DFT results

Compound & Space group & experimental value & Functional & Remark & Result \\
\hline
FeSi & Pm-3m & FeSi (P213): Debye temperature = 680 K (single crystal, from elastic constants, from measured low-temperature elastic constants) & r2SCAN & - & Poisson's ratio (Voigt–Reuss–Hill average) 0.292; longitudinal sound velocity vl (polycrystalline) 8.037 km/s; polycrystalline transverse sound velocity 4.359 km/s; elastic-constant Debye temperature TD 668.5 K \\
RbNaO & R-3m & - & PBEsol & doubtful: two programs disagree under PBEsol & Poisson's ratio (Voigt–Reuss–Hill average) 0.213 \\